First-principles data

Formula; Space group; Theory; E_form [eV per atom]; experiment
SbP₅O₁₅; P2₁/m, No. 11; r2SCAN+rVV10; -2.01; -
CaNi₂(PO₄)₂; C2/c, No. 15; r2SCAN+U; -2.40; -
Zr₃PtC; Imma, No. 74; DFT-r2SCAN; -0.93; -
Hf₃NbRu₄; Pmmm, No. 47; DFT-r2SCAN; -0.70; -
Y2Pd5Cu5; Pmmm; DFT-r2SCAN; -0.45; -
orthorhombic rhenium dioxide; -; DFT-r2SCAN; -1.64; formation enthalpy -445.2 kJ/mol (at 298 K, by a solid-electrolyte electrochemical cell)
strontium nitride; R3̄c, No. 167; DFT-r2SCAN; -0.65; Sr3N2 (phase not stated): formation enthalpy -93.4 kcal/mol (298 K)
C₂₈H₃₈Cl₂Cu₂N₂P₂PtS₂; P1̄, No. 2; r2SCAN+rVV10; -0.07; -
YFeC₂; Amm2, No. 38; DFT-r2SCAN; -0.28; -
Tl₂LaCeS₄; P2/m, No. 10; r2SCAN+rVV10; -1.71; -
NaCo(HCO₂)₃; C2, No. 5; r2SCAN+U; -1.20; -
Cs₃ZnI₅; Pnma, No. 62; r2SCAN+rVV10; -1.46; -
Sr3Ca4Bi4; Immm; r2SCAN+rVV10; -0.95; -
ScZn₂Si₂; C2/m, No. 12; DFT-r2SCAN; -0.27; -
ZrAgAuZn; F-43m; DFT-r2SCAN; -0.32; -
Fr₆I₅Br; C2/m, No. 12; r2SCAN+rVV10; -1.73; -